DFT results

Within Boltzmann equation in r²SCAN+rVV10, Sb2TeBr (space group R-3m) is found to have a ratio of coherence conductivity κ_c to total lattice thermal conductivity κ_L at 300 K (BTE with the r2SCAN functional) of 4.65 %, a κ_L,max/κ_L,min at 300 K (r2SCAN, BTE) of 6.95, a r2SCAN BTE phonon thermal conductivity κ_ph in the direction of poorest heat conduction at 300 K of 0.41 W/m·K, an average phonon linewidth-to-frequency ratio at 300 K from the Boltzmann transport equation with r2SCAN of 2.69 % and an average lattice thermal conductivity at 300 K (r2SCAN+rVV10) of 2 W/m·K.

Within r2SCAN meta-GGA, Mn3SnC (space group Pm-3m) is found to have a G of 62 GPa and a tensile modulus of 153 GPa.

A-site-ordered perovskite BaLaCo2O6 was studied in r2SCAN meta-GGA, where its net magnetic moment μ equals 0.47 Bohr magnetons per atom. In experiments on BaLaCo2O6 (P4/mmm), the saturation moment per atom is 0.4 μB (5 K, SQUID magnetometry).

triclinic Bi3TaO7 (space group P-1) was studied in r²SCAN+rVV10, where its maximum M_2 (longitudinal acoustic mode) equals 27.70 10⁻¹⁵ s³/kg, its maximum n⁷p²/(ρv) for Brillouin scattering equals 508 10⁻⁹ m² s/kg, its dn_avg/dP equals 16.27 10⁻³ per GPa and its largest stress-optical coefficient equals 10.22 per TPa.